Calculated properties

- AlCo₄Si₃ (R3, no. 146), (2-1-13) surface: r2SCAN surface energy 2.36 J/m2
- CrLiTe₂ (R-3m, no. 166): r2SCAN+rVV10 formation energy -0.71 eV/atom
- Ge₂AsTe₃I (R-3m, no. 166): r2SCAN+D4 barrier to sliding 0.93 meV/Å², barrier to sliding, at the harder gap if there are two 1.87 meV/Å²
- CsLi2AlAs2 (Ibam), (010) surface: r2SCAN+rVV10 semilocal ionisation energy 1.24 eV, semilocal electron affinity -0.54 eV
- MnWTaSi₆ (I4mm, no. 107): r2SCAN (remark: the magnetic order is undecided) magnetic moment 0.15 μB/atom
- Al4GeO8 (P21/c): r2SCAN density 4.55 g/cm³, energy above competing phases 36 meV/atom, cohesive energy 6.09 eV/atom [measured: Al4GeO8 (phase not stated): density = 3.63 g/cm³]
- Nb3Sb (Pm-3n), interstitial O: r2SCAN change of the cell's net moment with one O atom added 0.00 μB
- NbThGe (P4/nmm, no. 129), (001) surface: r2SCAN adsorption energy of CO by r2SCAN -2.39 eV, adsorption energy of NH3 by r2SCAN -0.78 eV, adsorption energy of CO less that of NH3 by r2SCAN -1.61 eV
- Cu₂LaKSb₂S₆ (Pmn2₁, no. 31): r2SCAN+rVV10 volume 22.3 Å³/atom
- In₂Sc₃CsSe₆ (P-1, no. 2): r2SCAN static permittivity that screens a point charge 15.5
- ErW7Ir2 (P4/mmm), element: Ir: r2SCAN surface energy of the lowest termination of the easiest face 1.80 J/m², work function of the lowest termination of the easiest face 2.19 eV, share of Ir in the easiest face as seen from above 50 %
- Hf2NiRuSb2 (I-42d), (102) surface, no spin: r2SCAN surface energy 1.79 J/m2
- Al₄ZnNb₁₀ (I4/m, no. 87), (310) surface: r2SCAN surface energy 2.08 J/m2
- NiCe₄Sb₄ (I-42m, no. 121): LDA volume 27.1 Å³/atom
- TaAs (P-6m2): r2SCAN bulk modulus 185 GPa
- Ir₄TaSi (P2₁/m, no. 11), (101) surface: r2SCAN surface energy 2.40 J/m2
- Sn₃Ir₈Ti₁₃O₄ (R-3m, no. 166): r2SCAN magnetic moment 0.00 μB/atom
- Ta4Ru5Rh (C2/m): r2SCAN shear modulus 118 GPa, Young's modulus 309 GPa
- Sn₁₃Ca₆Te₂₀ (P4/mmm, no. 123): r2SCAN+rVV10 shear modulus 20 GPa, Young's modulus 52 GPa
- ordered In₀.₈₇₅Ga₀.₁₂₅P (F-43m, no. 216): r2SCAN+rVV10 formation energy -0.36 eV/atom
- Al₄Ga₂Cu₂TeS₉ (P1, no. 1): r2SCAN magnetic moment 0.00 μB/atom
- Be₃MgPo₂Te₂ (P-4m2, no. 115): r2SCAN+rVV10 formation energy -0.40 eV/atom
- La₃N₄H₃ (R3m, no. 160): r2SCAN shear modulus 29 GPa, Young's modulus 79 GPa
- AgKSe (P6₃/mmc, no. 194): r2SCAN formation energy -0.82 eV/atom
- Ni₄Al₄O₁₉As₄ (P1, no. 1): r2SCAN+U volume 10.7 Å³/atom
- NiLa₂Sr₂O₇ (C2, no. 5): HSEsol calculated band gap 3.38 eV
- Ti₄Pd₃SrO₁₂ (Im-3, no. 204): HSE06 calculated band gap 2.08 eV
- TlAg₆Sc₅Se₁₂O₄₈ (C2/m, no. 12): r2SCAN volume 14.8 Å³/atom
- NaGeP (P6₃mc, no. 186): r2SCAN bulk modulus 44 GPa
- BeZnTe₂ (Pna2₁, no. 33), (010) surface: the study of adsorption in HSE06+D4 (starting from r2SCAN's structures) adsorption energy of CO by HSE06+D4 -0.79 eV
- In₂Ba₂Se₅ (Pna2₁, no. 33): HSE06 calculated least direct gap 2.31 eV, calculated band gap with spin-orbit coupling 2.22 eV
- Mg2GeO4 (Pnma): r2SCAN+rVV10 volume 10.8 Å³/atom [measured: Mg2GeO4 (Fd-3m): volume = 10.01 Å³/atom (diffraction)]